Simulation summary

In the lab, Na2SiO3 (Cmc21) shows a = 10.43, b = 6.02, c = 4.81 Å (diffraction, on the paper's own axes) and a density of 2.614 g/cm³. Calculations on sodium metasilicate in Cmc2_1 with PBEsol yield a lattice constant a of 10.55 Å, a lattice constant b of 6.097 Å, a lattice constant c of 4.819 Å, a density of 2.616 g/cm³, a mean distance to the nearest neighbour of 1.851 Å and a mean distance from Si to its 4 nearest neighbours of 1.650 Å. Calculations on a (110) film of indium(III) phosphide (t ≈ 12 Å, outermost P atoms replaced with As) with HSE06@PBE yield an electron affinity of 3.65 eV. Calculations on Ga3PAsSb in Cm with PBEsol yield a lattice constant a of 13.43 Å, a lattice constant b of 4.057 Å, a lattice constant c of 5.725 Å, a density of 5.139 g/cm³, a mean distance to the nearest neighbour of 2.421 Å and a β of the conventional cell of 115.2 °. Calculations on GeSi2N4 in P2_1/m with HSEsol yield a calculated widest gap near the Fermi level of 5.396 eV and a calculated gap between filled and empty levels of 5.396 eV. Calculations on Rh3IrO8 in C2/m with SCAN yield a density of states within about 0.4 eV of the Fermi level of 0.528 states/eV per atom. Calculations on an In-for-Sn substitution (site 8 of 10) in tin germanide Sn5Ge in P1 (substitution level 1/20) with PBE yield a density of states within about 0.4 eV of the Fermi level of 0.169 states/eV per atom. Calculations on a (11-20) slab of ZnBeSTe in R3m (film 3.9 angstroms in thickness) with HSE06@PBE yield an electron affinity of 2.50 eV. Calculations on the (11-20) surface of Mg4TeSe3 in R3m (6.5 Å film) with PBEsol yield a calculated smallest direct gap of 2.454 eV.